Simulation summary

Compound  Symmetry  System  Theory  Remark  Result  measured
B4 magnesia  -  +3% equibiaxial strain in (11-20)  GW (G₀W₀@PBE)  -  calculated energy band gap 5.55 eV  unstrained MgO (rock salt, Fm-3m): band gap = 7.83 eV
monoclinic zirconium titanate  P2_1/m, monoclinic  at p = 3 GPa  DFT (PBE)  doubtful: the cell's symmetry or starting geometry may have kept it from a lower structure  calculated energy band gap 3.01 eV  ZrTiO4 (alloy, Pbcn) at ambient pressure: band gap = 3.65 eV (diffuse reflectance at room temperature)
trigonal TiNbWN3  P3m1, trigonal  -  SevenNet-0 (machine-learned potential)  without LO-TO splitting  highest phonon wavenumber at q = 0 (without LO–TO splitting) 634 cm-1  -
tetragonal Pb2FeNbO6  P4/mmm, tetragonal  +0.5% equibiaxial strain in (100)  DFT (PBE)  -  density of electronic states g(E) within roughly 0.2 eV on either side of the Fermi level 0.263 states/eV per atom; spin polarisation of the electronic states near the Fermi level -50.31 %; maximum spin magnetic moment on a single atom 3.503 μ_B; E_strain 0.381 meV/atom; ⟨σ∥⟩ (tension positive) 1.246 GPa  unstrained PbFe0.5Nb0.5O3 (alloy, rhombohedral perovskite, R3): ordered moment = 2.55 μB (polycrystal, for Fe, 4.2 K, neutron diffraction)
monoclinic Sc5AlIn2N8  P2, monoclinic  -2.25% equibiaxial strain in (001)  DFT (PBE)  -  hole effective mass mh* harmonically averaged over directions 0.520 mₑ  -
tetragonal ZrHf3O8  P-4m2, tetragonal  in the unit cell of ZrTi3O8  DFT (PBE)  -  effective mass of electrons 0.58 mₑ  -
orthorhombic Ta2SiGe  Pmmm, orthorhombic  -  DFT (LDA)  without LO-TO splitting  highest phonon wavenumber at q = 0 (without LO–TO splitting) 365 cm-1  -
rhombohedral InAlSb2  R3m, rhombohedral  at p = 0.5 GPa  MACE-MPA-0 (machine-learned potential)  -  atomic volume 32.5 Å³/atom  -
tetragonal CoPd3AgCd3  P4mm, tetragonal  -  PET-OMat-S (machine-learned potential)  -  elastic tensor component C44 42.84 GPa  -
3C-aluminum nitride  -  -  optB88-vdW  -  calculated energy band gap 3.47 eV  band gap = 5.4 eV (zincblende, indirect)
monoclinic ScGaN2  C2/m, monoclinic  in the unit cell of ScInN2  DFT (PBE)  -  effective mass of electrons 0.11 mₑ  -
MgHgI4  P-4m2  -  PBE0  -  calculated Eg^dir 3.360 eV  -
monoclinic BaCaMg4P4  P2/m, monoclinic  (100) in-plane biaxial strain of +3%, no out-of-plane cell relaxation  PBE+D3  -  calculated Eg^dir 1.484 eV  -
Al2RuFeO6  C2/m  -  DFT (PBE)  -  d_avg (Al site to first-shell neighbours) 1.775 Å  -
tetragonal Sr2TiNbO6  I4/m, tetragonal  +3% equibiaxial strain in (001)  DFT (PBE)  -  cell length a 5.816 Å; unit cell dimension c 7.892 Å; mass density 5.126 g cm⁻³; average nearest-neighbor distance ⟨dNN⟩ 2.176 Å; min. Nb–1NN distance 1.988 Å; maximum distance from Nb to its first-shell neighbors 2.055 Å  -
cubic BaSrZrSnO6  F-43m, cubic  +2.4% equibiaxial strain in (001)  SevenNet-l3i5+D3(BJ) (machine-learned potential)  -  E_strain 15.96 meV/atom; ⟨σ∥⟩ (tension positive) 7.052 GPa  -
trigonal SiGe  P-3m1, trigonal  -1.5% [0001] uniaxial strain  DFT (PBEsol)  -  calculated Eg^dir 0.467 eV  -
cubic ZrO2  Fm-3m  -  WC  -  atomic volume 10.8 Å³/atom  volume = 11.34 Å³/atom (diffraction)
monoclinic lithium nickelate  C2/m, monoclinic  +3% equibiaxial strain in (100)  DFT (PBEsol)  -  atomic volume 8.5 Å³/atom  -
cubic Zr3Hf  Pm-3m, cubic  -  DFT (PBE)  -  atomic volume 23.0 Å³/atom  -
tetragonal Sr2RuNbO6  I4/m, tetragonal  -  hybrid DFT (HSE06)  -  maximum spin magnetic moment on a single atom 0.839 μ_B  -
trigonal Zn2SeTe  P3m1, trigonal  -  PET-MAD-S 1.6 (machine-learned potential)  -  wavenumber of the lowest-lying optical phonon at the Brillouin zone centre (negative if imaginary) 51.00 cm-1  -
SrPbO3  Cmcm  -  DFT (r2SCAN)  doubtful: it includes the strain energy of another functional's geometry  formation energy from the elements -1.94 eV per atom  SrPbO3 (Pnma): formation enthalpy = -949.4 kJ/mol (powder, 298.15 K, isoperibol solution calorimetry in 6M HCl)
orthorhombic Y3Sc4AlN8  Pmmm, orthorhombic  -  DFT (PBEsol)  -  wavenumber of the lowest-lying optical phonon at the Brillouin zone centre (negative if imaginary) -192.8 cm-1  -
TiVMn2B2  Fmm2  +1.5% shear strain between [010] and [100]  DFT (r2SCAN)  -  density of electronic states g(E) within roughly 0.2 eV on either side of the Fermi level 0.609 states/eV per atom; spin polarisation of the electronic states near the Fermi level 0.20 %; maximum spin magnetic moment on a single atom 1.927 μ_B  -
tetragonal Ti2CrMoAl12  P4/mmm, tetragonal  -  DFT (PBEsol)  -  atomic volume 15.0 Å³/atom  -
tetragonal CoAgCu3  I4mm, tetragonal  (001) in-plane biaxial strain of +1.6%, no out-of-plane cell relaxation  PET-OMat-S (machine-learned potential)  -  E_strain 5.706 meV/atom; ⟨σ∥⟩ (tension positive) 4.256 GPa  -
trigonal WVS2Te2  P3m1, trigonal  -  hybrid DFT (HSE06)  -  calculated energy band gap 0.00 eV  -
trigonal lanthanum scandate  P3m1, trigonal  in the unit cell of LaLuO3  DFT (PBEsol)  -  calculated energy band gap 3.40 eV  unstrained LaScO3 (Pnma): band gap = 6.0 eV (onset of optical conductivity)
HfW3Mo2N6  P-3m1  +1% biaxial strain in the (0001) plane  DFT (PBEsol)  -  atomic volume 10.3 Å³/atom  -
monoclinic yttrium niobate  P2_1/c, monoclinic  -  DFT (PBE)  -  calculated Eg^dir 2.168 eV  YNbO4 (C2/c): optical gap = 4.4 eV (at an unstated temperature, from Tauc plots of transmittance, on a single crystal)
Al5NP4  Imm2  -  DFT (PBE)  -  wavenumber of the lowest-lying optical phonon at the Brillouin zone centre (negative if imaginary) 109.5 cm-1  -